Computed values

Al2O7ScTa [No. 65] by MACE-MPA-0 (machine-learned potential) → volume per atom 11.0 Å³ per atom
LaLuTa2O8 [P2], on the lattice of YLuTa2O8 by mBJ → orientationally averaged effective hole mass (harmonic average) 2.721 m0
ordered Hf0.25Ti0.25Zr0.5O2 [No. 111], uniaxial strain ε = +1.5% along [001] by HSE06 → computed minimum direct band gap 5.084 eV
ordered SnS0.75Se1.25 [No. 8], under biaxial strain of -3% in the (010) plane by rev-vdW-DF2 → maximum first-shell bond length around sulfur 2.649 Å, strain perpendicular to the (010) plane 1.572 %
CoFe [No. 221], pressurized to 6 GPa by PBEsol → cell length a 2.775 Å, mass per unit volume 8.917 g/cc, nearest-neighbor distance averaged over all atoms 2.403 Å; vs measured: CoFe (wairauite, Pm-3m) at ambient pressure: density 8.2 g/cm³; CoFe (CsCl type (B2), Pm-3m) at ambient pressure: a = 2.855 Å
CuGaS2 [No. 194] by PBEsol → bulk modulus B 77 GPa; vs measured: CuGaS2 (chalcopyrite, I-42d): bulk modulus 94 GPa
w-BN [No. 186], uniaxial strain ε = +1% along [0001] by non-SCC DFTB (tight binding) → E_strain 1.319 meV/atom, uniaxial stress (tension positive) 6.506 GPa
α-quartz O2Si [No. 152], under biaxial strain of +1.5% in the (0001) plane by non-SCC DFTB (tight binding) → volume per atom 12.7 Å³ per atom; vs measured: unstrained O2Si (P3221): volume 12.57 Å³/atom (diffraction)
Ca [No. 225], pressurized to 8 GPa by PBE → volume per atom 31.4 Å³ per atom
zinc-blende CdS [F-43m] by GW (G0W0 from PBE) → computed E_g 1.93 eV; vs measured: band gap 2.4 eV (zincblende, 300 K, direct)
cubic O3PbTi [No. 221] by PBEsol → lowest optical-branch frequency at the BZ center (negative for an imaginary mode) -147.0 cm⁻¹
ordered K0.5Li0.5NbO3 [No. 5], (001) plane strained biaxially by +2.4%, remaining dimensions unchanged by rSCAN (remark: doubtful) → electron band mass 2.59 m0
GaAl2P3 [Cm] by PBE → cell length a 20.18 Å, lattice constant b 3.889 Å, lattice constant c 6.388 Å, mass per unit volume 2.870 g/cc, nearest-neighbor distance averaged over all atoms 2.381 Å, lattice angle β of the conventional cell 90.01 °
HfO6RuSn2 [No. 12] by SevenNet-0 (machine-learned potential) → bulk modulus B 105 GPa
TiTa [Cmmm], +1% biaxial strain in the (001) plane by PBEsol → density of states within about 0.2 eV of the Fermi energy 1.741 states/eV per atom, average v_F 3.614 10⁵ m/s, E_strain 2.140 meV/atom, average in-plane normal stress (+ tensile, − compressive) 1.849 GPa
CSi3Sn2 [No. 156], (0001) plane strained biaxially by +4.5%, remaining dimensions unchanged by r2SCAN → E_strain 48.00 meV/atom, average in-plane normal stress (+ tensile, − compressive) 7.394 GPa